Computed values

compound & space group & system & lab value & method & computed band gap [eV] \\
\hline
Cr(SO4)F & C2/c & - & - & HSE06 & 4.67 \\
PtSnS4 & R-3m, No. 166 & - & - & TASK & 1.61 \\
ordered GeSb0.25As1.75 & Pmc21, No. 26 & - & - & r2SCAN+rVV10 & 0.74 \\
NaLiYScSeS3 & R-3m, No. 166 & - & - & HSE06 & 2.39 \\
SrAu2O4 & I41/a, No. 88 & - & - & r2SCAN & 1.93 \\
ordered PbZr0.75Ti0.25O3 & I4mm, No. 107 & - & - & HSE06 & 3.28 \\
Pt3Te4 & R3m, No. 160 & - & Pt3Te4 (trigonal layered mitrofanovite, R-3m): band gap 0 eV (metallic, no gap) & r2SCAN+rVV10 & 0.00 \\
Ca2PtO4 & Pbca, No. 61 & - & - & r2SCAN & 1.26 \\
CoSO4 & Cmcm & - & - & r2SCAN+U & 3.64 \\
LuNi2CuZn2 & Cmmm, No. 65 & - & - & r2SCAN & 0.00 \\
NaSbSe2 & R-3m & - & NaSbSe2 (Fm-3m): band gap 1.3 eV (298 K, approximate) & an optimally tuned hybrid with spin-orbit coupling & 1.14 \\
AsO2 & Pnma & - & - & HSE06 & 5.52 \\
ScBN2 & R-3m, No. 166 & - & - & HSE06 & 3.31 \\
rhombohedral Cr2S3 & - & - & band gap 0.98 eV (powder, UV-Vis absorption) & r2SCAN & 0.83 \\
AgCd7Ga27Al5N32 & P3m1, No. 156 & - & - & r2SCAN & 0.00 \\
CsLa2Ag3Te5 & Cmcm, No. 63 & - & - & HSE06 & 1.81 \\
Sr8Zr2Ta19Fe14Co2Ir5Ge5Sb16S8 & Imm2, No. 44 & - & - & r2SCAN & 0.17 \\
Y2Re3In & R-3m, No. 166 & - & - & revTPSS & 0.00 \\
Li2Ti3Pd2AuAl3 & Imm2, No. 44 & - & - & B3LYP & 1.42 \\
NaYCd2Te2Se2 & P-3m1, No. 164 & - & - & G0W0 with spin-orbit coupling & 2.39 \\
NaNbSe2 & P63/mmc & - & - & HSE06 & 1.00 \\
3C-GeC & - & - & - & HSE06 & 2.39 \\
type-II clathrate Ge & Fd-3m & no spin & - & HSE06 & 1.40 \\
Al4B9 & R-3m, No. 166 & - & - & r2SCAN & 0.00 \\